First-principles data

Q: What does HSE06 give for MoRh3Al2 in P4/mmm (remark: without LO-TO splitting)?
A: The top optical phonon is 396 cm-1.

Task: estimate the SevenNet-0 (machine-learned potential) result for FeLaGe3 in I4mm.
Answer: volume 19.1 Å³/atom
Experimentally, FeLaGe3 (I4mm) has a volume of 19.01 Å³/atom (295 K, diffraction).

Q: What does SCAN+rVV10 give for InAlLa2O6 in R-3 (remark: doubtful: the cell and its end members may not have kept one structure)?
A: The energy of mixing from LaAlO3 and LaInO3 in the R-3c structure is 24.77 meV/atom.

Task: estimate the SOGGA11-X result for Sb2STeSe in P2/m.
Answer: calculated band gap 1.49 eV

Q: What does PBEsol give for Ti2WSi6 in C222?
A: The density of states within about 0.2 eV of the Fermi level is 0.279 states/eV per atom, the shear modulus (Hill average) is 146.7 GPa, the Young's modulus (Hill average) is 345.9 GPa, the Poisson's ratio (Hill average) is 0.179, the longitudinal speed of sound in a polycrystal is 7.853 km/s and the transverse speed of sound in a polycrystal is 4.910 km/s.

Task: estimate the r²SCAN result for HfSnO3 in R3m.
Answer: density 7.975 g/cm³, mean distance to the nearest neighbour 2.058 Å, lattice constant a 5.868 Å, lattice constant c 7.231 Å and mean distance from Sn to its 6 nearest neighbours 2.634 Å

Q: What does r²SCAN give for CsCl-type SrTe in Pm-3m?
A: The calculated band gap is 0.90 eV.
Experiment gives SrTe (Fm-3m) a smallest direct gap of 3.6 eV (optical spectroscopy).

Q: What does HSE06 give for FeFrF6 in R-3m?
A: The density is 4.247 g/cm³, the mean distance to the nearest neighbour is 1.932 Å, the lattice constant a is 8.060 Å and the mean distance from the Fe site to its 6 nearest neighbours is 1.743 Å.

Q: What does HSE06 give for ZnBa2O3 in Immm?
A: The density is 6.126 g/cm³, the mean distance to the nearest neighbour is 2.235 Å, the lattice constant a is 3.724 Å, the lattice constant b is 4.276 Å, the lattice constant c is 13.21 Å and the mean distance from the Ba site to its 7 nearest neighbours is 2.775 Å.

Q: What does rev-vdW-DF2+SOC give for Ba2ScRuO6 in Fm-3m (remark: not the ground state)?
A: The net moment is 0.27 μB/atom.

Task: estimate the PET-OMAD-S (machine-learned potential) result for Ag3Pt in Pm-3m.
Answer: volume 16.1 Å³/atom

Q: What does r²SCAN give for ZnPt2Ga in I4/mmm?
A: The density of states within about 0.2 eV of the Fermi level is 0.208 states/eV per atom, the mean Fermi velocity is 11.52 10⁵ m/s, the Drude plasma energy (mean over directions) is 7.466 eV, the Drude plasma energy (in the basal plane) is 6.132 eV, the Drude plasma energy (along c) is 9.593 eV and the resistivity times mean free path, ρλ (mean over directions) is 11.17 10⁻¹⁶ Ω m².